DFT results

Within r²SCAN+D3(BJ), Li2MgHgF6 [P4/mmm, no. 123] is found to have an electron band mass of 0.53 m0.
SrBiFeNbO6 [R3, no. 146] (-0.75% biaxial strain in the (0001) plane) was studied in PBE0-1/3, where its magnetization M equals 0.40 Bohr magnetons per atom.
Ga4N3P [Cm] was studied in LAK, where its strong optical absorption onset E_onset at 10 μm⁻¹ equals 3.557 eV, its power reflection coefficient at 589 nm equals 20.19 %, its real part of the complex refractive index at 589 nm equals 2.625, its optical constant k at λ = 589 nm equals 0.121, its real part of the complex refractive index at 193 nm equals 2.760 and its optical constant k at λ = 193 nm equals 1.566.
Within r²SCAN, ZnSiBiSb [I212121] (remark: without LO-TO splitting) is found to have a highest optical phonon frequency at Γ of 325 cm-1.
Within r²SCAN, Cu2ZnGeS3Te [Aem2] is found to have a volume of 20.5 Å^3/atom.
Within rev-vdW-DF2, Ta2Sn3S10 [P-3m1, no. 164] is found to have a volume of 21.4 Å^3/atom.
Within HSE, NiRh7Pd2 [C2, no. 5] (+1.6% biaxial strain in the (001) plane, other dimensions held) is found to have a calculated VBM–CBM gap of 0.00 eV.
Within PET-OMat-S+D3(BJ) (machine-learned potential), monoclinic scandium oxide fluoride (-1% biaxial strain in the (001) plane) is found to have a volume of 11.4 Å^3/atom. In the lab, unstrained ScOF (P21/c) shows a volume of 11.46 Å³/atom (diffraction).
Within GGA-PBEsol, Co2Cu3NiAl6 [Pm, no. 6] (+4.5% uniaxial strain along [001]) is found to have a volume of 12.4 Å^3/atom.
1T-stannic selenide was studied in HSE06+D3, where its length of lattice vector a equals 3.813 Å, its unit cell dimension c equals 6.421 Å, its density equals 5.683 g/cm3, its average nearest-neighbor distance ⟨d_NN⟩ equals 2.700 Å, its d_min(Sn–first shell) equals 2.700 Å and its longest Sn–X distance (X = first-shell neighbor) equals 2.700 Å. Experiment gives it a = 3.81, c = 6.14 Å (single crystal) and a density of 6.01 g/cm³ (trigonal).
VCo3 [I4/mmm] was studied in PET-OMat-S (machine-learned potential) (remark: without LO-TO splitting), where its highest optical phonon frequency at Γ equals 252 cm-1.
MnTaSe3 [P21/m] (at 2 GPa) was studied in r²SCAN+rVV10 (remark: doubtful: this method may have relaxed the cell to another structure than the given one), where its average DOS within approximately ±0.2 eV of the Fermi level equals 0.492 states/eV per atom and its largest atomic spin magnetic moment equals 4.121 μB.
Within r²SCAN, TaAl [Pm-3m, no. 221] (remark: doubtful) is found to have a Fermi velocity averaged over the Fermi surface of 4.789 10⁵ m/s.
Within HSE06+D3(BJ), C44H34N2O6 [P-1] is found to have a calculated VBM–CBM gap of 1.45 eV.
Within r²SCAN-L, ordered BaI1.5Br0.5 [P-3m1, no. 164] is found to have a hole effective mass (harmonic mean over directions) of 0.838 m0.
Within PET-MAD-S 1.6 (machine-learned potential), BaCaZn2Sn2 [Imm2] (at 1 GPa) is found to have a volume of 28.0 Å^3/atom.
W3TaSe8 [P-6m2, no. 187] was studied in r²SCAN+D3(BJ), where its average DOS within approximately ±0.4 eV of the Fermi level equals 0.204 states/eV per atom.
Within rev-vdW-DF2, platinum ditelluride [P-3m1, no. 164] is found to have a calculated VBM–CBM gap of 0.00 eV. When PtTe2 (layered 1T, P-3m1) is measured, the band gap is 0.5 eV (monolayer, scanning tunneling spectroscopy).
Within HSE, V4WC4N [R-3m, no. 166] (on the lattice of Ti4WC4N) is found to have a calculated VBM–CBM gap of 0.00 eV.
Within vdW-DF-cx, Ba2Ag3Se2P2 [I4/mmm] is found to have a formation energy per atom of -0.63 eV per atom.
Within GGA-PBEsol, MnAlBSnO6 [R3, no. 146] (on the lattice of HgAlBSnO6) is found to have an average nearest-neighbor distance ⟨d_NN⟩ of 1.692 Å and a mean bond length between the Mn site and its 6 nearest neighbours of 2.414 Å.
Gd2BiO2 [I4/mmm] (+3% shear strain between [100] and [001]) was studied in GGA-PBEsol, where its magnetization M equals 2.79 Bohr magnetons per atom.
NaMgScI6 [P312, no. 149] was studied in DD-r²SCANH, where its calculated VBM–CBM gap equals 4.16 eV.
Within HSE, MnNi2InN [P4/mmm] is found to have a magnetization M of 0.66 Bohr magnetons per atom.